Formula, Symmetry, Case, Theory, Remark, Result, observed
GaIn3Se3S, "P3m1, No. 156", "-4.5% biaxial strain in the (0001) plane, other dimensions held", B3LYP, -, computed band gap 2.30 eV, -
vanadium dioxide, "P2_1/c, No. 14", -, PBEsol, -, net magnetic moment 0.33 μB/atom, -
rhombohedral bismuth, -, -, PBEsol, "doubtful: the k-mesh, or the interpolation on it, may be too coarse", density of states within about 0.4 eV of the Fermi level 0.211 states/eV per atom, -
Ta5CN4, "R-3m, No. 166", at 3 GPa, PBEsol, -, density of states within about 0.2 eV of the Fermi level 0.372 states/eV per atom, -
monoclinic aluminum niobate, -, -, PBEsol, -, lattice constant a 12.15 Å; lattice constant b 3.764 Å; lattice constant c 6.474 Å; density 4.335 g/cm³; mean distance to the nearest neighbour 1.859 Å; β of the conventional cell 107.8 °, "a = 12.156, b = 3.735, c = 6.489 Å (X-ray powder diffraction, on the paper's own axes)"
Zr2MoN3, P-3m1, -, MS2, -, density of states within about 0.2 eV of the Fermi level 0.511 states/eV per atom, -
Zn2LiNa3S4, "Imm2, No. 44", +1.6% uniaxial strain along [100], r²SCAN, -, volume 19.9 Å³/atom, -
InGaAl2N4, I-4, +2.4% uniaxial strain along [100], PBE0@PBE, -, computed band gap 4.02 eV, -
InAl7N4P4, "Cm, No. 8", +1% biaxial strain in the (010) plane, PET-MAD-S 1.6 (machine-learned potential), -, volume 15.5 Å³/atom, -
normal spinel zinc orthostannate, "Fd-3m, No. 227", -, LDA, doubtful: it includes the strain energy of another functional's geometry, formation energy -1.62 eV/atom, -
InScO3, "R32, No. 155", -, SevenNet-0 (machine-learned potential), without LO-TO splitting, highest zone-center phonon frequency 586 cm-1, -
tantalum pentoxide, "C2/m, No. 12", -1% biaxial strain in the (001) plane, optB88-vdW, doubtful, hole mass (harmonic mean over directions) 1.318 m_e, -
AlB7N8, "Imm2, No. 44", at 1.5 GPa, PBE+D3(BJ), -, longest distance from B to its first shell of neighbours 1.511 Å; change in volume -4.093 %, -
Al2GaInSb4, "Pmm2, No. 25", -, PBEsol, -, volume 30.4 Å³/atom, -
1T-platinum diselenide, "P-3m1, No. 164", at 2 GPa, vdW-DF-cx, -, volume 20.1 Å³/atom, PtSe2 (P-3m1) at ambient pressure: volume = 20.18 Å³/atom (diffraction)
FeCo, R-3m, -, PBEsol, -, density of states within about 0.2 eV of the Fermi level 1.125 states/eV per atom; mean Fermi velocity 2.803 10⁵ m/s; spin polarisation near the Fermi level -65.62 %; largest spin moment on one atom 2.568 μB, "FeCo (Pm-3m): ordered moment = 2.8 μB (for Fe, ordered alloy, approximate, neutron diffraction and magnetization)"
MoWB4, "P-3m1, No. 164", P-3m1 order with 0% unlike pairs, MACE-MPA-0 (machine-learned potential), -, volume 9.3 Å³/atom, -
MnPdCoFe, "Pmmm, No. 47", -, SevenNet-l3i5 (machine-learned potential), doubtful: it relaxed to a cell whose proportions differ from the given one's by over 8%, bulk modulus 164 GPa, -
PbCdMg2, "Pmm2, No. 25", -3% biaxial strain in the (100) plane, RPBE, -, volume 25.4 Å³/atom, -
BAl7N8, "P3m1, No. 156", -, PBE, -, volume 10.1 Å³/atom, -
lithium niobate, "C2/m, No. 12", +1.6% uniaxial strain along [010], LDA, -, "hole mass (harmonic mean over directions) 1.329 m_e; energy relative to the unstrained cell 1.494 meV/atom; uniaxial stress, positive in tension 2.701 GPa", -
AlGaO3, "R-3, No. 148", R-3 order with 38% unlike pairs, PBEsol, -, computed band gap 4.03 eV, "AlGaO3 (alloy, R-3c): band gap = 6.45 eV (film, XPS energy-loss onset)"
CuGeO2, "P4/nmm, No. 129", -, PBE, -, density 4.772 g/cm³; mean distance to the nearest neighbour 2.041 Å; lattice constant a 3.778 Å; lattice constant c 8.202 Å; mean distance from the Cu site to its 4 nearest neighbours 1.956 Å, -
rock-salt TiN, Fm-3m, -, optB88-vdW, -, bulk modulus 280 GPa, bulk modulus = 318 GPa (rock-salt)
BaSrZr2O6, P4/mmm, -, r²SCAN, doubtful: it includes the strain energy of another functional's geometry, formation energy -3.62 eV/atom, -
ZrBaTe6, "Amm2, No. 38", -0.75% biaxial strain in the (001) plane, PBE+D3(BJ), -, lattice constant a 4.268 Å; lattice constant b 4.282 Å; lattice constant c 26.14 Å; density 6.911 g/cm³; mean distance to the nearest neighbour 3.065 Å; shortest distance from Zr to its first shell of neighbours 2.934 Å, -
PdPt2Fe, "P4/mmm, No. 123", on the lattice of FePt2Ni, LDA, -, net magnetic moment 1.01 μB/atom, -
dinickel germanide, "P6_3/mmc, No. 194", -, PBEsol, -, density of states within about 0.2 eV of the Fermi level 0.600 states/eV per atom, -
Cd2Zr, "Fd-3m, No. 227", -, LDA, -, volume 20.2 Å³/atom, -
NiCu4Al2, R3m, +2.25% biaxial strain in the (0001) plane, PET-OMat-S (machine-learned potential), -, "energy relative to the unstrained cell 8.635 meV/atom; mean in-plane stress, positive in tension 4.727 GPa", -
MgSrCl4, "Cmc2_1, No. 36", -, HSE06@PBE, -, computed band gap 6.23 eV, -
marcasite-type ruthenium diantimonide, -, +2.4% biaxial strain in the (001) plane, PET-MAD-S 1.6+D3(BJ) (machine-learned potential), -, "energy relative to the unstrained cell 24.47 meV/atom; mean in-plane stress, positive in tension 7.293 GPa", -